Calculated properties

Compound & Space group & Case & Method & Remark & Mean atomic volume [A^3/atom] & measured \\
\hline
trigonal MgHfN2 & P3m1, No. 156 & biaxially strained by -1.5% in the (11-20) plane & r²SCAN & - & 12.2 & - \\
tetragonal LaAlO & P4/nmm, No. 129 & - & r²SCAN & - & 22.6 & - \\
C22H12N2O2S & P-1 & at 1.5 GPa & rVV10 & - & 9.2 & C22H12N2O2S (P-1) at ambient pressure: volume 10.21 Å³/atom (173 K, diffraction) \\
tetragonal CaPdCuGa2 & I-4m2, No. 119 & - & GGA-PBEsol & - & 18.1 & - \\
monoclinic C12H8AgN5O3 & C2, No. 5 & at 3 GPa & r2SCAN+D3(BJ) & - & 9.3 & C12H8AgN5O3 (C2) at ambient pressure: volume 11.46 Å³/atom (293 K, diffraction) \\
tetragonal PdCu2Al & P4/mmm, No. 123 & - & r²SCAN & - & 12.9 & - \\
stannite Cu2CdSnSe4 & I-42m, No. 121 & under uniaxial strain of -2% in the [100] direction & BEEF-vdW & - & 26.0 & unstrained Cu2CdSnSe4 (I-42m): volume 24.26 Å³/atom (diffraction) \\
Sr2CdH6 & I4/mmm & - & GGA-PBEsol & - & 12.3 & - \\
rhombohedral ScRh4Ga3 & R-3m, No. 166 & - & HISS & - & 13.9 & - \\
monoclinic C8H20Cl4Se2Sn & P21/c, No. 14 & at 2 GPa & PET-OMAD-S+D3(BJ) (machine-learned potential) & - & 9.9 & C8H20Cl4Se2Sn (P21/c) at ambient pressure: volume 11.92 Å³/atom (120 K, diffraction) \\
orthorhombic CoNiB & Aem2, No. 39 & biaxially strained by -1.5% in the (100) plane & PET-OMat-S (machine-learned potential) & - & 8.5 & - \\
beta-O & R-3m, No. 166 & - & rVV10 & doubtful: two programs disagree under rVV10 & 17.7 & - \\